Formula & Space group & System & Method & Remark & Result & measured \\
\hline
orthorhombic zinc germanium nitride & Pna2₁, #33 & [001]–[010] shear strain: +1.5% & PET-OMAD-S (machine-learned potential) & - & energy relative to the unstrained cell 0.656 meV/atom; shear stress 1.244 GPa & - \\
MnFePt & Fmm2, #42 & - & MACE-MPA-0 (machine-learned potential) & - & energy of formation -0.11 eV per atom & - \\
rock-salt ferrous oxide & - & uniaxially strained by +3% along [111] & CHGNet 0.3.0 (machine-learned potential) & - & volume 10.7 Å³ per atom & unstrained FeO (Fm-3m): volume 10.12 Å³/atom (298 K, diffraction) \\
Zn3Mn & Pm-3m & - & r2SCAN meta-GGA & not the ground state & net moment 0.81 μB per atom & - \\
NiAuSn₈ & C222, #21 & - & DFT (PBEsol) & without LO-TO splitting & top optical phonon 174 cm⁻¹ & - \\
Mn₂P₂S₃Te₃ & - & 2D form, both in-plane lattice constants changed by +4% & PW91 & doubtful & work function 4.95 eV & - \\
ordered Al₀.₇₅In₀.₂₅N & I4/mmm, #139 & uniaxially strained by +1.2% along [001] & DFT (PBEsol) & - & mean transverse strain -0.350 % & - \\
Ta2Nb2Mo2C3 & C2/m & +3% biaxial strain in the (001) plane & DFT (PBEsol) & - & longest distance from Mo to its first shell of neighbours 2.163 Å; strain normal to the (001) plane -1.489 % & - \\
hafnium orthosilicate (HfSiO₄) & P-3m1, #164 & - & DFT (PBE) & - & hole mass (harmonic mean over directions) 1.384 m_e & - \\
SnPb₂SiGe₄ & Amm2, #38 & -1.5% equibiaxial strain in (010) & DFT-LDA & doubtful: the average over energy may be far from the value at the Fermi level itself, and can even change the other way & density of states within about 0.2 eV of the Fermi level 0.059 states/eV per atom & - \\
PbSi4C5 & I-4m2 & - & GFN1-xTB (tight binding) & - & elastic constant C33 283.1 GPa; elastic constant C44 140.2 GPa; Poisson's ratio (Hill average) 0.238; longitudinal speed of sound in a polycrystal 8.099 km/s; transverse speed of sound in a polycrystal 4.749 km/s; elastic Debye temperature 679.6 K & - \\
HT-clinoenstatite magnesium metasilicate & - & - & LAK & - & calculated smallest direct gap 5.488 eV & MgSiO3 (enstatite, Pbca): band gap 8.8 eV (300 K, normal-incidence specular reflectance) \\
Tl2Ga2SeTe3 & Fmm2 & +0.75% uniaxial strain along [100] & DFT (PBEsol) & - & lattice constant a 6.710 Å; lattice constant b 11.59 Å; lattice constant c 11.73 Å; density 7.356 g/cm³; mean distance to the nearest neighbour 2.757 Å; shortest distance from Tl to its first shell of neighbours 3.355 Å & - \\
ZrGeSi₂O₈ & P3, #143 & P = 4 GPa & PBE0@PBE & - & calculated smallest direct gap 7.405 eV & - \\
rutile (titania) & - & uniaxially strained by +1% along [001] & Buckingham (force field) & - & energy relative to the unstrained cell 1.143 meV/atom; uniaxial stress, positive in tension 3.599 GPa & - \\
cobalt (Co) & Fm-3m, #225 & - & revPBE & - & net moment 1.70 μB per atom & saturation moment per atom 1.7 μB (close-packed cubic) \\
ordered Ga₀.₇₅Al₀.₂₅N & P3m1, #156 & -1.2% equibiaxial strain in (10-10) & DFT (PBEsol) & - & volume 11.0 Å³ per atom & - \\
ordered CdS₀.₅Se₀.₅ & P4/mmm, #123 & P = 4 GPa & DFT-LDA & - & volume 19.6 Å³ per atom & - \\
ZrHfSiGe & Pmm2 & - & PET-OMat-S (machine-learned potential) & - & volume 18.6 Å³ per atom & - \\
AuAl & R-3m, #166 & - & PBE+D4 & doubtful: it includes the strain energy of another functional's geometry & energy relative to the P21/m structure 99.92 meV/atom & - \\
hexagonal molybdenum phosphide & - & -0.5% equibiaxial strain in (0001) & PBE+D2 & - & density of states within about 0.2 eV of the Fermi level 0.388 states/eV per atom; mean Fermi velocity 6.243 10⁵ m/s; energy relative to the unstrained cell 0.860 meV/atom; mean in-plane stress, positive in tension -2.019 GPa & - \\
pyrargyrite (Ag3SbS3) & R3c & at 1 GPa & DFT (PBE) & - & change in volume -4.074 % & - \\
Sn₃SeTe₂ & C2/m, #12 & uniaxially strained by -0.8% along [010] & HSE06 hybrid DFT & - & calculated band gap 0.00 eV & - \\
HfSiC₂ & P3m1, #156 & -1.5% equibiaxial strain in (0001) & PW91 & - & calculated smallest direct gap 0.916 eV & - \\
WHf3O8 & P2/m & - & DFT (PBEsol) & - & energy of formation -3.10 eV per atom & - \\
InGa2BSb4 & P3m1 & - & MACE-MPA-0 (machine-learned potential) & - & bulk modulus 52 GPa & - \\
Mo2SeS3 & - & sheet, -0.8% uniaxial strain along a shortest lattice vector & GFN1-xTB (tight binding) & - & mean electron mass 0.55 electron masses & - \\
TlCaLaMoO₆ & F-43m, #216 & - & PET-OMat-S (machine-learned potential) & without LO-TO splitting & top optical phonon 794 cm⁻¹ & - \\
ZnGeO₂ & P4mm, #99 & - & PBE0@PBE & - & calculated band gap 3.06 eV & - \\
MAX-phase Mo₂GaC & - & - & DFT (PBEsol) & - & energy of formation -0.20 eV per atom & - \\
zinc-blende ZnS & - & [001]–[110] shear strain: +1.5% & DFT (PBEsol) & without LO-TO splitting & top optical phonon 282 cm⁻¹ & unstrained ZnS (F-43m): highest zone-centre phonon 277.5 cm⁻¹ (16 K, Raman scattering) \\
ZrSnGeSi₃N₈ & R3m, #160 & uniaxially strained by -1.2% along [0001] & DFT (PBEsol) & - & mean electron mass 0.26 electron masses & - \\